First-principles data

Compound, Symmetry, Case, Theory, Remark, Result, lab value
FeC₂O₄·2H₂O, "C2/c, #15", -, r²SCAN, -, calculated minimum direct band gap 0.72 eV, -
SrI₂, "Pnma, #62", -, r²SCAN, -, formation energy per atom -1.96 eV/atom, SrI2 (Pbca): formation enthalpy -562 kJ/mol (quoted from a thermochemical compilation)
AlBa₂H₇, "C2/c, #15", -, HSE, -, calculated minimum direct band gap 4.17 eV, -
Bi₂LaO₄Cl, "P4/mmm, #123", (0 0 1) slab, r²SCAN, may be polar, surface energy γ 0.98 J/m^2, -
Ni₁₅Mn₂Ca₂, "R3̄m, #166", -, r²SCAN, -, G-modulus 76 GPa; Young's modulus E 193 GPa, -
Co₈Mn₃Si₅, "Pm3̄m, #221", -, "PBEsol+DMFT at 600 K with a fixed double counting, paramagnetic", -, calculated paramagnetic-phase band gap from dynamical mean-field theory 0.0 eV; largest equal-time local moment along one axis in DMFT 3.53 μ_B; largest persistent on-site moment along one axis in the paramagnetic DMFT solution 3.34 μ_B, -
AlYO₃, "Pnma, #62", -, evGW0 from r²SCAN, -, smallest direct gap from eigenvalue self-consistent GW0 8.67 eV, -
SnHf₂Er, "Cmcm, #63", -, r²SCAN, -, average volume per atom 23.3 A^3/atom, -